Formula & Space group & System & Theory & Remark & Result & measured \\
\hline
hexagonal ReB2 & P63/mmc & +1% uniaxial strain along [0001] & PBE & - & electronic DOS in a window of about ±0.2 eV centered on the Fermi energy 0.226 states/eV per atom; strain energy per atom 2.802 meV atom⁻¹; uniaxial stress σ (positive in tension) 9.486 GPa & - \\
B2 TiOs & Pm-3m & - & AM05 & - & electronic DOS in a window of about ±0.2 eV centered on the Fermi energy 0.213 states/eV per atom; Hill shear modulus 144.2 GPa; E_Hill 368.0 GPa; second-order elastic constant C11 501.4 GPa; second-order elastic constant C12 159.3 GPa; second-order elastic constant C44 128.7 GPa & - \\
CdZn & Fd-3m & - & r2SCAN & - & electronic DOS in a window of about ±0.2 eV centered on the Fermi energy 0.335 states/eV per atom; average electron speed at the Fermi level 16.07 10⁵ m/s & - \\
TiMo3 & P4/mmm & - & PBE & - & electronic DOS in a window of about ±0.2 eV centered on the Fermi energy 0.806 states/eV per atom; average electron speed at the Fermi level 5.376 10⁵ m/s & - \\
NiAl3 (nickel trialuminide) & P-6m2 & - & LDA & - & electronic DOS in a window of about ±0.2 eV centered on the Fermi energy 0.418 states/eV per atom & - \\
δ′-niobium nitride & - & +2% biaxial strain in the (0001) plane & PBEsol & - & electronic DOS in a window of about ±0.2 eV centered on the Fermi energy 0.231 states/eV per atom; average electron speed at the Fermi level 4.882 10⁵ m/s; unscreened plasma energy averaged over polarisation directions 3.699 eV; in-plane Drude plasma frequency 3.438 eV; Drude ħω_p (c-axis component) 4.172 eV; ⟨ρλ⟩ (orientational average) 18.57 10⁻¹⁶ Ω m² & NbN (Fm-3m): plasma energy = 9.15 eV (film, Drude-Lorentz fit to a published dielectric function), plasma energy = 8.89 eV (film, Drude-Lorentz fit to a published dielectric function), plasma energy = 10.6 eV (film, ellipsometry) \\
MoWC2 & R-3m & - & r2SCAN & - & electronic DOS in a window of about ±0.2 eV centered on the Fermi energy 0.552 states/eV per atom; average electron speed at the Fermi level 6.475 10⁵ m/s & - \\
CoPtIrAl3 & P4mm & - & r2SCAN & - & electronic DOS in a window of about ±0.2 eV centered on the Fermi energy 0.315 states/eV per atom & - \\
rock-salt ScAs & Fm-3m & +1.2% biaxial strain in the (001) plane & PBEsol & - & electronic DOS in a window of about ±0.2 eV centered on the Fermi energy 0.138 states/eV per atom; unscreened plasma energy averaged over polarisation directions 3.026 eV; in-plane Drude plasma frequency 2.995 eV; Drude ħω_p (c-axis component) 3.086 eV; ⟨ρλ⟩ (orientational average) 39.34 10⁻¹⁶ Ω m²; basal-plane resistivity scaling figure of merit (ρ0λ) 39.99 10⁻¹⁶ Ω m² & - \\
LaZn & Pm-3m & - & LDA & - & electronic DOS in a window of about ±0.2 eV centered on the Fermi energy 0.974 states/eV per atom; average electron speed at the Fermi level 4.658 10⁵ m/s & - \\
CsCl-type PdCu & - & - & LDA & doubtful & electronic DOS in a window of about ±0.2 eV centered on the Fermi energy 0.640 states/eV per atom & - \\
Mo3Cu & Pm-3m & - & PBEsol & - & electronic DOS in a window of about ±0.2 eV centered on the Fermi energy 0.577 states/eV per atom; average electron speed at the Fermi level 6.255 10⁵ m/s; Hill shear modulus 83.51 GPa; E_Hill 225.5 GPa; second-order elastic constant C11 293.3 GPa; second-order elastic constant C12 229.9 GPa & - \\
Na2Au & I4/mcm & - & PBEsol & - & electronic DOS in a window of about ±0.2 eV centered on the Fermi energy 0.299 states/eV per atom; unscreened plasma energy averaged over polarisation directions 5.884 eV; in-plane Drude plasma frequency 4.420 eV; Drude ħω_p (c-axis component) 8.049 eV; ⟨ρλ⟩ (orientational average) 15.26 10⁻¹⁶ Ω m²; basal-plane resistivity scaling figure of merit (ρ0λ) 23.71 10⁻¹⁶ Ω m² & - \\
NaAlSi & P4/nmm & at 2 GPa & WC & - & electronic DOS in a window of about ±0.2 eV centered on the Fermi energy 0.145 states/eV per atom & - \\
B2 LaIn & - & - & PBEsol & - & electronic DOS in a window of about ±0.2 eV centered on the Fermi energy 0.585 states/eV per atom; average electron speed at the Fermi level 3.321 10⁵ m/s; Hill shear modulus 22.08 GPa; E_Hill 58.36 GPa; second-order elastic constant C11 65.76 GPa; second-order elastic constant C12 48.80 GPa & - \\
HfWVC2 & R3m & - & LDA (VWN) & - & electronic DOS in a window of about ±0.2 eV centered on the Fermi energy 0.324 states/eV per atom & - \\
fluorite-type ScH2 & Fm-3m & - & LDA & - & electronic DOS in a window of about ±0.2 eV centered on the Fermi energy 0.239 states/eV per atom; average electron speed at the Fermi level 5.526 10⁵ m/s & - \\
rock-salt LaP & Fm-3m & at 8 GPa & BLYP & doubtful & electronic DOS in a window of about ±0.2 eV centered on the Fermi energy 0.096 states/eV per atom & - \\
YRu2Si2 & I4/mmm & - & LDA & - & electronic DOS in a window of about ±0.2 eV centered on the Fermi energy 0.505 states/eV per atom & - \\
hcp rhenium & P63/mmc & at 4 GPa & PBEsol & - & electronic DOS in a window of about ±0.2 eV centered on the Fermi energy 0.836 states/eV per atom; average electron speed at the Fermi level 5.611 10⁵ m/s; Hill shear modulus 190.2 GPa; E_Hill 495.7 GPa; second-order elastic constant C11 682.7 GPa; second-order elastic constant C12 320.6 GPa & Re (P63/mmc) at ambient pressure: Young's modulus = 462 GPa (298 K); Re (hcp, P63/mmc) at ambient pressure: shear modulus = 179 GPa (298 K); Re (hexagonal, P63/mmc) at ambient pressure: C11 = 644.5 GPa (single crystal, 293 K, ultrasonic), C12 = 275.3 GPa (single crystal, 298 K) \\
TaTiSi & P3m1 & - & PBEsol & - & electronic DOS in a window of about ±0.2 eV centered on the Fermi energy 0.868 states/eV per atom; average electron speed at the Fermi level 3.176 10⁵ m/s; unscreened plasma energy averaged over polarisation directions 4.176 eV; in-plane Drude plasma frequency 4.933 eV; Drude ħω_p (c-axis component) 1.909 eV; ⟨ρλ⟩ (orientational average) 10.97 10⁻¹⁶ Ω m² & - \\
rock-salt LaS & Fm-3m & - & PBEsol & - & electronic DOS in a window of about ±0.2 eV centered on the Fermi energy 0.558 states/eV per atom; average electron speed at the Fermi level 7.068 10⁵ m/s; unscreened plasma energy averaged over polarisation directions 5.870 eV; ⟨ρλ⟩ (orientational average) 10.91 10⁻¹⁶ Ω m² & - \\
rock-salt LaTe & Fm-3m & - & r2SCAN & - & electronic DOS in a window of about ±0.2 eV centered on the Fermi energy 0.681 states/eV per atom; average electron speed at the Fermi level 6.632 10⁵ m/s; unscreened plasma energy averaged over polarisation directions 4.960 eV; ⟨ρλ⟩ (orientational average) 14.12 10⁻¹⁶ Ω m² & - \\
YRu2Ge2 & I4/mmm & - & LDA (VWN) & - & electronic DOS in a window of about ±0.2 eV centered on the Fermi energy 0.558 states/eV per atom & - \\